First-principles data

## BiI3Mg3 (Pm, monoclinic)
HSE12s results
calculated electronic band gap: 1.64 eV

## NaO6Pb2Sc (R3, rhombohedral), -0.5% isotropic strain within the (10-10) plane
DFT (r2SCAN) results
calculated electronic band gap: 1.34 eV

## Cd3Hg2MgS6 (P3m1, trigonal)
hybrid DFT (HSE06) results
calculated electronic band gap: 1.34 eV

## CsSbZn (P63/mmc, hexagonal)
HLE17 results
calculated electronic band gap: 0.61 eV

## GaAl4N5 (Imm2), -0.5% uniaxial strain along [100]
hybrid DFT (HSE06) results
calculated electronic band gap: 4.36 eV

## molybdenum(IV) selenide (MoSe2) (P63mc, hexagonal)
hybrid DFT (HSE06) results
calculated electronic band gap: 0.00 eV
measured: MoSe2 (P63/mmc): band gap = 1.2 eV (single crystal, optical absorption)

## chalcostibite copper antimony disulphide
hybrid DFT (HSE06) results
calculated electronic band gap: 1.59 eV
measured: band gap = 1.5 eV

## K2Ba2AsP (P-4m2)
mBEEF results
calculated electronic band gap: 1.75 eV